Simulation summary

In the lab, unstrained ZnS (F-43m) shows a highest zone-centre phonon of 276.9 cm⁻¹ (inelastic neutron scattering at room temperature). r2SCAN+D3(BJ)-ATM gives zinc-blende ZnS (applied [110]–[001] shear of +6.75%) (remark: without LO-TO splitting) a highest-frequency Γ mode without LO–TO splitting of 284 cm-1. r2SCAN+D3(BJ) gives trigonal AlGa3Se4F4 in P3m1 (remark: without LO-TO splitting) a highest-frequency Γ mode without LO–TO splitting of 813 cm-1. rev-vdW-DF2 predicts that tetragonal silver indium gallium telluride (Ag2InGaTe4) in I-4 (external pressure of 8 GPa) (remark: doubtful: the pseudopotential, basis or grid may have caused an error; without LO-TO splitting) has a highest-frequency Γ mode without LO–TO splitting of 221 cm-1. SevenNet-l3i5 (machine-learned potential) gives hexagonal Y-Cu-Zn compound YCu2Zn3 in P6/mmm (remark: without LO-TO splitting) a highest-frequency Γ mode without LO–TO splitting of 245 cm-1.